Calculated properties

With SCAN, we obtain for FeSi-type RuGe an a of 4.829 angstrom. In experiments on it, a = 4.846 Å (FeSi type, x-ray diffraction).
With r2SCAN, we obtain for filled skutterudite CeFe4P12 (Im-3, no. 204) an elastic stiffness constant C33 of 379 GPa.
With LDA, we obtain for BaDy2CuO5 (Pnma, no. 62) an electronic dielectric constant of 8.79.
With r2SCAN+D4, we obtain for YCo3B2 (P6/mmm, no. 191) an atomic volume of 10.7 A^3/atom. Experimentally, it has a volume of 11.01 Å³/atom (diffraction).
With PBE+D3, we obtain for C40 CrSi2 (P6222, no. 180) an a of 4.351 angstrom and a unit-cell parameter c of 6.294 angstrom. As measured, CrSi2 (P6222) has a = 4.428, c = 6.369 Å (hexagonal CrSi2 type, 300 K).
With r2SCAN, we obtain for 1T-TiTe2 (P-3m1, no. 164) a magnetic moment of 0.00 μB/atom.
Calculations on Cs2HgSn3S8 (P212121) with rev-vdW-DF2 yield an atomic volume of 30.3 A^3/atom. Measurements on it find a volume of 30.25 Å³/atom (293 K, diffraction).
Calculations on triclinic CuWO4 with vdW-DF3-opt2, Reuss's bound, as under hydrostatic pressure yield a B0 of 82 GPa. When CuWO4 (P-1) is measured, the bulk modulus is 139 GPa.
Calculations on CdSiP2 chalcopyrite with PBE+D3 (remark: without LO-TO splitting) yield a maximum zone-center phonon frequency (no LO-TO splitting) of 484 cm^-1.
Calculations on tetragonal LaC2 with LAK yield an atomic volume of 17.7 A^3/atom. In the lab, it shows a volume of 16.95 Å³/atom (diffraction).
With PBEsol, harmonic, on the crystal relaxed again in that, we obtain for 1T-VSe2 (remark: without LO-TO splitting) a maximum zone-center phonon frequency (no LO-TO splitting) of 361 cm^-1.
Calculations on orthorhombic SiSe2 (Ibam, no. 72) with vdW-DF-cx yield a ΔEf of -0.38 eV atom⁻¹. In the lab, it shows a formation enthalpy of -0.61 eV/atom (298 K, thermochemical tables).